DFT results

When TiSi2 (Fddd) is measured, the volume is 14.14 Å³/atom (diffraction).
Q: What does DFT-PBEsol give for TiSi2 (P21/m)?
A: The volume per atom is 13.9 Å³/atom.

Task: estimate the PET-OMAD-S (machine-learned potential) result for HfZr3Si4Se2S2 (I4mm).
Answer: bulk modulus 120 GPa

Q: What does DFT (LDA) give for substitutional arsenic on the tin site (As<sub>Sn</sub>) (next to 2 Ge and 2 Sn) in ordered Sn<sub>0.5</sub>Ge<sub>0.25</sub>Si<sub>0.25</sub> (Pmm2, orthorhombic) (12.5% As doping, +0.5% biaxial strain in the (001) plane ({001} in the parent tetragonal cell))?
A: The electronic density of states near the Fermi level (within about 0.4 eV) is 0.180 states/eV per atom.

Task: estimate the DFT-PBEsol result for In5Ga2AlP8 (Pm).
Answer: reciprocal of the direction-averaged inverse hole effective mass 0.174 mₑ

When InSb (F-43m) is measured, the formation enthalpy is -30.5 kJ/mol (zincblende, 300 K).
Task: estimate the optB88-vdW result for zinc-blende InSb (F-43m) (remark: doubtful: it includes the strain energy of another functional's geometry).
Answer: formation energy per atom -0.10 eV/atom

Q: What does DFT-PBEsol give for the (11-20) surface of MgZnSe2 (R3m) (12.2 Å film)?
A: The electron affinity is 3.85 eV.

Task: estimate the DFT-PBE result for the (110) surface of CuSn4 (Ccce) (8.3 Å film) (remark: doubtful).
Answer: electronic density of states near the Fermi level (within about 0.2 eV) 0.389 states/eV per atom

Q: What does DFT-r2SCAN give for Si<sub>2</sub>CSn (Pmn2<sub>1</sub>, orthorhombic)?
A: The formation energy per atom is 0.31 eV/atom.

Q: What does PET-OMAD-S (machine-learned potential) give for the (001) surface of NbIrSi (Pnma, orthorhombic) (14.5 Å slab)?
A: The surface formation energy is 2.88 J/m2.

Task: estimate the DFT-r2SCAN result for the (11-20) surface of Cd<sub>3</sub>Hg<sub>2</sub>S<sub>3</sub>Se<sub>2</sub> (R3m, rhombohedral) (8.6 Å slab).
Answer: electron affinity 4.46 eV

Task: estimate the PW91 result for the (001) surface of tetragonal gamma-lithium metaaluminate (7.8 Å slab).
Answer: electron affinity 2.54 eV

In the lab, SnSSe (alloy, P-3m1) shows a band gap of 1.59 eV (nanostructure, diffuse reflectance).
Task: estimate the optB86b-vdW result for a two-dimensional crystal of SnSSe (P6<sub>3</sub>mc, hexagonal) (2L).
Answer: calculated bandgap energy 0.78 eV